{"formula": "stannite Cu₂ZnGeS₄", "xc": "HISS", "calculated bandgap energy [eV]": 2.37, "experiment": "band gap 2.25 eV (stannite, 300 K, direct)"}
{"formula": "K₂Mg₃PbP₄", "sg": "C222, No. 21", "xc": "PBEsol+D3(BJ)", "calculated bandgap energy [eV]": 0.34}
{"formula": "MgCd₅Se₄Te₂", "sg": "P31m, No. 157", "case": "at the lattice parameters of MgZn₅Se₄Te₂", "xc": "B3PW91", "calculated bandgap energy [eV]": 2.33}
{"formula": "AlB₇N₈", "sg": "P3m1, No. 156", "case": "+0.5% (0001) biaxial strain", "xc": "MGGAC", "calculated bandgap energy [eV]": 4.16}
{"formula": "WH", "sg": "P6₃/mmc, No. 194", "case": "-4.5% biaxial (0001) strain at constant perpendicular cell length", "xc": "DFT-r2SCAN", "calculated bandgap energy [eV]": 0.00}
{"formula": "HfNbO₄", "sg": "I4₁md, No. 109", "xc": "DFT-r2SCAN", "calculated bandgap energy [eV]": 0.00}
{"formula": "monoclinic Ba₂BiSbO₆", "xc": "rVV10", "calculated bandgap energy [eV]": 1.64}
{"formula": "BeZnO2", "sg": "I-42d", "case": "+0.5% biaxial strain in the (100) plane", "xc": "SCAN+rVV10", "calculated bandgap energy [eV]": 3.26}
{"formula": "GeSi₂", "sg": "I4₁/amd, No. 141", "xc": "DFT-HSE06", "calculated bandgap energy [eV]": 1.07}
{"formula": "wurtzite-kesterite Ag₂ZnSnS₄", "case": "+1.5% (001) biaxial strain", "xc": "DFT-HSE06", "calculated bandgap energy [eV]": 1.81}
{"formula": "Ag₂HgSiSe₄", "sg": "I4̄2m, No. 121", "case": "+6.75% shear deformation between [110] and [001]", "xc": "DFT-HSE06", "calculated bandgap energy [eV]": 0.83}
{"formula": "ScIrCoIn", "sg": "I4̄m2, No. 119", "xc": "HSE12s", "calculated bandgap energy [eV]": 0.00}
{"formula": "In₃Al₃PSb₅", "sg": "P3m1, No. 156", "xc": "DFT-HSE06", "calculated bandgap energy [eV]": 0.21}
{"formula": "ordered Sn₀.₅Ge₀.₅Se₂", "sg": "C2, No. 5", "case": "ε_[100] = -1%, uniaxial", "xc": "DFT-HSE06", "calculated bandgap energy [eV]": 2.45}
{"formula": "Cd₃HgSn₄S₄", "sg": "Cm, No. 8", "case": "ε_[001] = +1%, uniaxial", "xc": "DFT-HSE06", "calculated bandgap energy [eV]": 0.00}
{"formula": "ordered HgS₀.₄Te₀.₆", "sg": "R3m, No. 160", "xc": "DFT-r2SCAN", "calculated bandgap energy [eV]": 0.00}
{"formula": "ZrRuNiMg", "sg": "F4̄3m, No. 216", "case": "at the lattice parameters of ZrRuNiIn", "xc": "DFT-r2SCAN", "calculated bandgap energy [eV]": 0.00}
{"formula": "Zr₄VWN₆", "sg": "C2/m, No. 12", "xc": "DFT (LDA)", "remark": "not the ground state", "calculated bandgap energy [eV]": 0.00}
{"formula": "BaSr₂CaSe₄", "sg": "P2/m, No. 10", "case": "ε_[100] = -2%, uniaxial", "xc": "DFT-PBEsol", "calculated bandgap energy [eV]": 1.83}
{"formula": "TiNb₂V", "sg": "F4̄3m, No. 216", "xc": "PBEsol+SOC", "calculated bandgap energy [eV]": 0.00}
{"formula": "LuBi₂O₄Cl", "sg": "P4/mmm, No. 123", "case": "at the lattice parameters of SmBi₂O₄Cl", "xc": "PBEsol+SOC", "calculated bandgap energy [eV]": 1.02}
{"formula": "SrAgZn₂Ga", "sg": "Imm2, No. 44", "case": "at the lattice parameters of SrMgZn₂Ga", "xc": "HISS", "calculated bandgap energy [eV]": 0.00}
{"formula": "Al₂B₃N₅", "sg": "R3m, No. 160", "case": "pressure: 10 GPa", "xc": "evGW0@PBEsol", "calculated bandgap energy [eV]": 4.12}
{"formula": "CdZn₅O₆", "sg": "P3m1, No. 156", "xc": "DD-PBE0", "calculated bandgap energy [eV]": 1.93}
{"formula": "CaNi₃ZnAl", "sg": "P2/m, No. 10", "case": "ε_[100] = -1.5%, uniaxial", "xc": "DFT-HSE06", "calculated bandgap energy [eV]": 0.00}
{"formula": "RuGe", "sg": "R3̄m, No. 166", "xc": "optB88-vdW", "calculated bandgap energy [eV]": 0.00, "experiment": "RuGe (B20 cubic, P213): band gap 0.15 eV (ceramic, electrical resistivity)"}
{"formula": "MgMoS₄", "sg": "P2/c, No. 13", "xc": "DFT (LDA)", "calculated bandgap energy [eV]": 0.00}
{"formula": "SrTe₂", "sg": "I4/mcm, No. 140", "xc": "DFT-r2SCAN", "calculated bandgap energy [eV]": 0.54}
{"formula": "ZnCrF₆", "sg": "R3̄, No. 148", "case": "ε_[0001] = +2.4%, uniaxial", "xc": "LDA+U", "remark": "doubtful: the cell isn't fully relaxed", "calculated bandgap energy [eV]": 0.00}
{"formula": "Ga₂SiTe", "sg": "I4̄2d, No. 122", "case": "ε_[001] = +2%, uniaxial", "xc": "DFT-HSE06", "calculated bandgap energy [eV]": 1.38}
{"formula": "rhombohedral LiNbO₃", "sg": "R3c, No. 161", "case": "+2.4% shear deformation between [0001] and [11̄00]", "xc": "DFT-HSE06", "calculated bandgap energy [eV]": 5.00, "experiment": "unstrained LiNbO3 (R3c): band gap 4.19 eV (ultraviolet reflectivity)"}
{"formula": "Na₂In₂SiGe₃O₁₂", "sg": "P1, No. 1", "xc": "DFT-PBEsol", "calculated bandgap energy [eV]": 2.73}